DFT results

ScS2 in P-3m1, No. 164 by DFT (PBE) → net magnetization 0.00 μ_B/atom
ThTeBr2 in Cmc2_1, No. 36 by r²SCAN+rVV10 → net magnetization 0.00 μ_B/atom
ScOsSi in P-62m, No. 189 by r2SCAN meta-GGA → theoretical energy gap 0.00 eV
HgZn in R-3m by r²SCAN+rVV10 → E_f 0.11 eV atom⁻¹
SrPt3 in R-3m, No. 166 by r2SCAN meta-GGA → volume per atom 19.3 A^3/atom
barium tantalum oxynitride in P4/mmm, No. 123 by r²SCAN+rVV10 → net magnetization 0.00 μ_B/atom
CdTe with 8% MgTe, doped with 10^17 cm⁻³ P, grown at 750 °C with anion share 0.65 by VASP (PBEsol with hybrid band edges) → log10 of the hole concentration in cm⁻³ 16.90, acceptor ionization energy 0.0811 eV, thermodynamic supersaturation -0.148 eV
HfPd2 in I4/mmm by r2SCAN meta-GGA → ρ 12.87 g/cm³, energy relative to competing phases 9 meV per atom, cohesive energy (E_coh) 5.67 eV atom⁻¹, total DOS at the Fermi energy 0.58 per eV per atom
YIn3Te4 in Pm-3m, No. 221 by r²SCAN+rVV10 → net magnetization 0.00 μ_B/atom
calcite-type InBO3 in R-3c by vdW-DF-cx → theoretical energy gap 2.91 eV [measured: band gap = 5.4 eV (powder)]
AcCuGe(10-12) slab in P6_3/mmc, No. 194 by RPBE → final-state energy EFS for CH4 dissociation (adjacent fragments, RPBE) 0.54 eV
Li2PtSn in F-43m by DFT (PBE) → E_f -0.65 eV atom⁻¹
vacancy on a threefold site of ZrO2 at a relative chemical potential Δμ(O) of −2 eV by our DFT code (r²SCAN, Freysoldt) → thermodynamic trap depth for the first electron 1.33 eV, E_rel (first electron) 1.03 eV, optical depth of the first trapped electron 2.36 eV, effective U 0.545 eV, binding energy Eb 0.000 eV
K2Na8Ba2O7 in P-3m1, No. 164 by r2SCAN meta-GGA → ρ 3.39 g/cm³, energy relative to competing phases 17 meV per atom, cohesive energy (E_coh) 3.41 eV atom⁻¹
phosphorus-doped silicon with an impurity concentration of 8.5×10¹⁴/cm³ by VASP (PBEsol) (remark: the next with an even envelope) → ΔE to the next level 7.21 meV
Ge-containing Si(001) at +2% strain in equilibrium with a reservoir of Br at Δμ = −0.31 eV by r2SCAN meta-GGA → surface energy γ 0.613 J/m^2, absolute chemical potential offset from the nearest phase boundary 0.77 eV, energy change upon segregation ΔE_seg -0.0324 eV
HO–Si–O–Si–H surface dimer by Quantum ESPRESSO (PBE, equivalent core) → Si 2p CLS (right atom) 1.23 eV
CuXeI in P2_1/c, No. 14 by r²SCAN+D4 → theoretical minimum direct band gap 2.74 eV
Bi2MnO6 in P312 by r²SCAN+U → ρ 7.90 g/cm³, energy relative to competing phases 42 meV per atom
βII-lithium zinc silicate by r2SCAN meta-GGA → self-trapped hole (STH) binding energy 0.65 eV, single-particle level of the hole polaron measured from the VBM 1.82 eV
crystal of GaAs grown at anion share 0.5 and a temperature of 675 °C, with zinc doping of 10^18.1 per cm³ by our DFT code (r²SCAN) → log10 of the hole concentration in cm⁻³ 18.04, thermodynamic supersaturation -0.956 eV
NaVN2 in I-42d, No. 122 by DFT (PBEsol) → volume per atom 13.4 A^3/atom
Tl3ICl2 in P4/mmm, No. 123 by r²SCAN+rVV10 → volume per atom 30.3 A^3/atom
KTh4Ni4 in Pmmn, No. 59, NM calculation by r²SCAN+rVV10 → ρ 8.80 g/cm³, cohesive energy (E_coh) 5.37 eV atom⁻¹, total DOS at the Fermi energy 0.795 per eV per atom